Simulation summary

compound; space group; case; method; remark; result; expt.
TlF-I; P4/nmm; sheet, 2 layers; GLLB-SC; -; average electron effective mass 0.44 mₑ; -
hexagonal tantalum disilicide (0001); -; slab thickness = 10.9 Å; LDA; -; electronic density of states near the Fermi level (within about 0.2 eV) 0.694 states/eV per atom; -
PtRuGeSi (001); P21, monoclinic; slab thickness = 14.8 Å; PET-OMat-S (machine-learned potential); -; surface formation energy 1.34 J m⁻²; -
zinc-blende CdS; F-43m; (110) surface, 6.3 Å film; HSE06@PBE; -; valence band maximum below the vacuum level 6.57 eV; CdS (phase not stated): ionisation energy 6.7 eV (single crystal, (110) face, 1x1 surface)
Bi2Sb2Se3Te3; Pm, monoclinic; -; PET-MAD-S 1.6+D3(BJ) (machine-learned potential); -; "Hill shear modulus 17.96 GPa; Young's modulus (Voigt–Reuss–Hill average) 45.76 GPa; Poisson's ratio νH in the Hill approximation 0.274"; -
MgZnSiGeO6; R3; -; PBEsol; -; MgZnGe2O6–MgZnSi2O6 mixing energy (R3 endmembers as reference) 5.119 meV atom⁻¹; -
lithium silver bismuth antimonide Li8Ag4BiSb3; P-43m, cubic; -; AM05; doubtful: it includes the strain energy of another functional's geometry; formation energy per atom -0.42 eV/atom; -
rock-salt mercury sulfide; -; -; PBE; doubtful; electronic density of states near the Fermi level (within about 0.4 eV) 0.332 states/eV per atom; -
manganese selenide (10-10); P63/mmc, hexagonal; slab thickness = 6.5 Å; PBE; "not the ground state; doubtful: it includes the strain energy of another functional's geometry"; surface formation energy 0.39 J m⁻²; -
AlYPAs; Pmm2, orthorhombic; S_P, substituted fraction x = 1/8; PBEsol; -; substitutional energy -1.05 eV; -
Lu2Si4TaNbO16; P-4m2, tetragonal; -; PBEsol; -; "hole eff. mass (directional harmonic avg.) 2.362 mₑ; Hill shear modulus 105.1 GPa; Young's modulus (Voigt–Reuss–Hill average) 272.5 GPa; LuSi2NbO8–LuSi2TaO8 mixing energy (I-4m2 endmembers as reference) -0.002 meV atom⁻¹; Poisson's ratio νH in the Hill approximation 0.297; polycrystalline P-wave velocity 7.537 km s⁻¹"; -
ordered Sn0.75Ge0.25O2; P2/m, monoclinic; -; HSE06@PBE; -; "theoretical largest gap near EF 2.710 eV; theoretical ε(lowest unoccupied) − ε(highest occupied) 2.710 eV"; -
yttrium scandium indium nitride Y3Sc4InN8; Pm, monoclinic; neutral Y_Sc (site 3 of 4), supercell of 32 atoms; PBE; -; "mean outward relaxation of the nearest neighbours around the defect 0.064 Å; max. displacement of host atoms 0.089 Å"; -
magnesium selenide; -; (11-20)-oriented film, approximately 8 Å thick; PBEsol; -; valence band maximum below the vacuum level 6.29 eV; -
TaFe intermetallic; Pm-3m, cubic; -; PBEsol; -; "calculated density 14.17 g/cm³; ⟨dNN⟩ 2.622 Å; mean Ta–neighbor distance (8 nearest neighbors) 2.622 Å; mean Fe–neighbor distance (8 nearest neighbors) 2.622 Å"; -
In5AlPAs5; Pm, monoclinic; -; SCAN; doubtful: it includes the strain energy of another functional's geometry; formation energy per atom -0.37 eV/atom; -
cubic aluminum arsenide; -; -; HSE06; -; "theoretical largest gap near EF 2.163 eV; theoretical ε(lowest unoccupied) − ε(highest occupied) 2.163 eV"; band gap 2.2 eV (zinc blende, 300 K)
AuCuSn2; P-3m1; (10-10) surface, 14.7 Å film; PBEsol; doubtful; electronic density of states near the Fermi level (within about 0.2 eV) 0.391 states/eV per atom; -
Sc2Ge2S5; P-3m1; -; rev-vdW-DF2; -; "calculated density 3.531 g/cm³; ⟨dNN⟩ 2.598 Å; length of lattice vector a 3.762 Å; lattice parameter c 15.18 Å; mean S–neighbor distance (3 nearest neighbors) 2.610 Å"; -
Fe3Sn intermetallic; -; (0001)-oriented film, t ≈ 8 Å, outermost Sn atoms replaced with Si; PBE; -; net magnetic moment μ 1.75 μB/atom; -
beta-tin (110); I41/amd, tetragonal; slab thickness = 4.1 Å; PBE; doubtful: it includes the strain energy of another functional's geometry; surface formation energy 0.40 J m⁻²; Sn (I41/amd): mean surface energy 0.685 J/m² (at the melting point)
rock-salt lithium fluoride (001); -; slab thickness = 9.8 Å; SevenNet-0+D3(BJ) (machine-learned potential); -; surface formation energy 0.59 J m⁻²; LiF (Fm-3m): surface energy 0.34 J/m² (single crystal)
Sc3Al2N5; C2/m; (100) surface, 17.7 Å film; PBEsol; -; surface formation energy 3.45 J m⁻²; -
ordered Sn0.2Si0.3Ge0.5; Cm, monoclinic; Ga_Sn (site 1 of 2), substituted fraction x = 1/6; rev-vdW-DF2; doubtful: it includes the strain energy of another functional's geometry; substitutional energy -0.33 eV; -
ordered HgSe0.4Te0.6; R3m, rhombohedral; -; Stillinger-Weber (force field); -; "Hill shear modulus 15.75 GPa; Young's modulus (Voigt–Reuss–Hill average) 42.36 GPa; C11 68.75 GPa; C12 35.46 GPa; C13 32.74 GPa; C33 71.15 GPa"; -
copper; -; (0001)-oriented film, t ≈ 14 Å, outermost Cu atoms replaced with Co; optB88-vdW; -; net magnetic moment μ 0.47 μB/atom; -
manganese telluride; -; (110)-oriented film, t ≈ 10 Å, outermost Mn atoms replaced with Cd; PBEsol; -; net magnetic moment μ 1.25 μB/atom; -
chalcopyrite silver indium sulfide (110); -; slab thickness = 4.1 Å; PBEsol; -; theoretical direct band gap 2.136 eV; bulk AgInS2 (I-42d): band gap 1.87 eV (300 K)
cubic Laves phase Ni2Sc; -; Ag_Ni, substituted fraction x = 1/16; PBE; -; substitutional energy 1.11 eV; -
Ga2AlInO6; R3; -; PBEsol; -; average electron effective mass 0.25 mₑ; -
La3Al2GaO9; P-3m1; -; PBE; doubtful; hole eff. mass (directional harmonic avg.) 0.931 mₑ; -
Ge3SSeTe (11-20); P3m1, trigonal; slab thickness = 4.0 Å; PBEsol; -; "⟨dNN⟩ 2.526 Å; film thickness (nucleus to nucleus) 2.373 Å; shortest interatomic distance 2.414 Å"; -